Simulation summary

CaNi8Sn4Sr (space group I422), ε_biax = +0.8% in the (110) plane; r2SCAN; lattice constant a: 7.741 Å; lattice parameter c: 7.813 Å; ρ: 7.606 g/cm^3; nearest-neighbor distance averaged over all atoms: 2.591 Å; shortest Ca–neighbor distance in the first coordination shell: 3.031 Å; maximum first-shell Ca–neighbour separation r_max: 3.086 Å
BaGe3Te4 (space group Pm); r2SCAN; lattice constant a: 4.686 Å; b-axis lattice constant: 4.317 Å; lattice parameter c: 12.95 Å; ρ: 5.515 g/cm^3; nearest-neighbor distance averaged over all atoms: 2.821 Å; angle β between the conventional lattice vectors a and c: 96.01 degrees
Ge2IrTa2 (space group P4/mbm); r2SCAN; lattice constant a: 6.215 Å; lattice parameter c: 4.151 Å; ρ: 14.49 g/cm^3; nearest-neighbor distance averaged over all atoms: 2.534 Å
CuPt7 (space group Fm-3m), pressurized to 2.5 GPa; r2SCAN; lattice constant a: 7.788 Å; ρ: 20.09 g/cm^3; nearest-neighbor distance averaged over all atoms: 2.754 Å; shortest Cu–neighbor distance in the first coordination shell: 2.754 Å; maximum first-shell Cu–neighbour separation r_max: 2.754 Å; ΔV/V0: -0.930 %; vs measured: CuPt7 (kitagohaite, Ca7Ge type, Fm-3m) at ambient pressure: a = 7.789 Å (powder XRD), density 19.958 g/cm³ (calculated from X-ray cell)
Ba3Cl2O5Tb2 (space group I4/mmm); PBEsol; lattice constant a: 4.401 Å; lattice parameter c: 24.70 Å; ρ: 6.114 g/cm^3; nearest-neighbor distance averaged over all atoms: 2.478 Å; shortest Tb–neighbor distance in the first coordination shell: 2.137 Å; maximum first-shell Tb–neighbour separation r_max: 2.220 Å; vs measured: a = 4.432, c = 24.765 Å (single crystal, 200 K, single-crystal X-ray diffraction)
Zr3Pt2Si4 (space group C2/m); r2SCAN; lattice constant a: 9.939 Å; b-axis lattice constant: 4.045 Å; lattice parameter c: 7.960 Å; ρ: 8.555 g/cm^3; nearest-neighbor distance averaged over all atoms: 2.500 Å; angle β between the conventional lattice vectors a and c: 109.7 degrees
WMo2S2Se2Te2 (space group P3m1); r²SCAN+D3(BJ); lattice constant a: 3.320 Å; lattice parameter c: 20.45 Å; ρ: 7.257 g/cm^3; nearest-neighbor distance averaged over all atoms: 2.552 Å; shortest Te–neighbor distance in the first coordination shell: 2.685 Å; maximum first-shell Te–neighbour separation r_max: 2.686 Å
Ca2PRh3 (space group R-3m); PBEsol; lattice constant a: 5.452 Å; lattice parameter c: 11.45 Å; ρ: 7.100 g/cm^3; nearest-neighbor distance averaged over all atoms: 2.595 Å
Ga2Na2SeTe3 (space group Fmm2), ε_biax = +2.4% in the (010) plane; PBEsol; lattice constant a: 6.813 Å; b-axis lattice constant: 11.22 Å; lattice parameter c: 11.48 Å; ρ: 4.899 g/cm^3; nearest-neighbor distance averaged over all atoms: 2.768 Å; shortest Ga–neighbor distance in the first coordination shell: 2.463 Å
As2SSe2 (space group C2/m), pressurized to 0.5 GPa; r²SCAN+D3(BJ); lattice constant a: 13.49 Å; b-axis lattice constant: 3.666 Å; lattice parameter c: 9.351 Å; ρ: 4.910 g/cm^3; nearest-neighbor distance averaged over all atoms: 2.399 Å
S3Se5Sn2W2 (space group P3m1); r²SCAN+rVV10; lattice constant a: 3.568 Å; lattice parameter c: 24.37 Å; ρ: 6.772 g/cm^3; nearest-neighbor distance averaged over all atoms: 2.559 Å
AgCl4Cu2 (space group P-42m), pressurized to 1 GPa; r2SCAN; lattice constant a: 5.170 Å; lattice parameter c: 5.902 Å; ρ: 3.966 g/cm^3; nearest-neighbor distance averaged over all atoms: 2.308 Å; shortest Cl–neighbor distance in the first coordination shell: 2.272 Å; maximum first-shell Cl–neighbour separation r_max: 2.527 Å
C20H20F6O4PS12 (space group P-1), at 0.5 GPa; r²SCAN+D3(BJ); lattice constant a: 5.577 Å; b-axis lattice constant: 8.749 Å; ρ: 1.990 g/cm^3; nearest-neighbor distance averaged over all atoms: 1.325 Å; shortest O–neighbor distance in the first coordination shell: 1.392 Å; maximum first-shell O–neighbour separation r_max: 1.440 Å; vs measured: C20H20F6O4PS12 (P-1): a = 5.781, b = 9.22, c = 15.784 Å (single crystal, 293 K, single-crystal X-ray diffraction, on the paper's own axes)
Co2FeRuY4 (space group Pm); PBEsol; lattice constant a: 5.430 Å; b-axis lattice constant: 3.887 Å; lattice parameter c: 7.976 Å; ρ: 6.490 g/cm^3; nearest-neighbor distance averaged over all atoms: 2.545 Å; angle β between the conventional lattice vectors a and c: 106.6 degrees
As3Ga2In3Sb2 (space group Imm2), -1.5% [010] uniaxial strain; r2SCAN; lattice constant a: 4.325 Å; b-axis lattice constant: 4.274 Å; lattice parameter c: 30.78 Å; ρ: 5.558 g/cm^3; nearest-neighbor distance averaged over all atoms: 2.608 Å; shortest Ga–neighbor distance in the first coordination shell: 2.513 Å
Ti4FeRh (space group P4/mmm); r2SCAN; lattice constant a: 3.017 Å; lattice parameter c: 9.671 Å; ρ: 6.608 g/cm^3; nearest-neighbor distance averaged over all atoms: 2.619 Å; shortest Rh–neighbor distance in the first coordination shell: 2.662 Å; maximum first-shell Rh–neighbour separation r_max: 2.662 Å
Mn5Ni (space group Amm2); r2SCAN; lattice constant a: 3.937 Å; b-axis lattice constant: 2.449 Å; lattice parameter c: 12.91 Å; ρ: 8.891 g/cm^3; nearest-neighbor distance averaged over all atoms: 2.414 Å
Bi2Ge3Te6 (space group R3m), -0.75% [11-20] uniaxial strain; r²SCAN+rVV10; lattice constant a: 4.241 Å; lattice parameter c: 64.86 Å; ρ: 6.948 g/cm^3; nearest-neighbor distance averaged over all atoms: 2.930 Å; shortest Bi–neighbor distance in the first coordination shell: 3.037 Å; maximum first-shell Bi–neighbour separation r_max: 3.250 Å; vs measured: unstrained Bi2Ge3Te6 (R3m): density 7.15 g/cm³ (directly measured density); unstrained Bi2Ge3Te6 (R3m): a = 4.273 Å (powder X-ray diffraction)
PbGeSi (space group P-3m1), -2.4% biaxial strain in the (0001) plane; r2SCAN; lattice constant a: 3.700 Å; lattice parameter c: 13.41 Å; ρ: 6.431 g/cm^3; nearest-neighbor distance averaged over all atoms: 2.500 Å; shortest Pb–neighbor distance in the first coordination shell: 2.802 Å; maximum first-shell Pb–neighbour separation r_max: 2.802 Å
Al8As4GaInP6 (space group Pm); HSE06; lattice constant a: 6.853 Å; b-axis lattice constant: 3.952 Å; lattice parameter c: 16.30 Å; ρ: 3.365 g/cm^3; nearest-neighbor distance averaged over all atoms: 2.394 Å; angle β between the conventional lattice vectors a and c: 98.10 degrees
C10H5ClO3 (space group P-1); r²SCAN+D3(BJ); lattice constant a: 3.800 Å; b-axis lattice constant: 5.875 Å; lattice parameter c: 18.26 Å; ρ: 1.710 g/cm^3; nearest-neighbor distance averaged over all atoms: 1.216 Å; shortest Cl–neighbor distance in the first coordination shell: 1.736 Å
In6AlAs6P (space group R3m), -3% biaxial strain in the (0001) plane; HSE06; lattice constant a: 4.122 Å; lattice parameter c: 74.15 Å; ρ: 5.462 g/cm^3; nearest-neighbor distance averaged over all atoms: 2.538 Å; shortest As–neighbor distance in the first coordination shell: 2.499 Å; maximum first-shell As–neighbour separation r_max: 2.639 Å
Pd3Si4Y2Zn (space group P-4m2), ε_biax = -1% in the (001) plane; r2SCAN; lattice constant a: 4.047 Å; lattice parameter c: 10.38 Å; ρ: 6.589 g/cm^3; nearest-neighbor distance averaged over all atoms: 2.555 Å; shortest Y–neighbor distance in the first coordination shell: 3.068 Å; maximum first-shell Y–neighbour separation r_max: 3.311 Å
C12H6Se6 (space group C2/c), at 2 GPa; r²SCAN+D3(BJ) (remark: doubtful: two programs disagree under rVV10); lattice constant a: 22.59 Å; b-axis lattice constant: 9.722 Å; lattice parameter c: 5.802 Å; ΔV/V0: -12.49 %; vs measured: C12H6Se6 (C2/c): a = 24.64, b = 11.077, c = 5.64 Å (single crystal, 295.02 K, single-crystal X-ray diffraction, on the paper's own axes)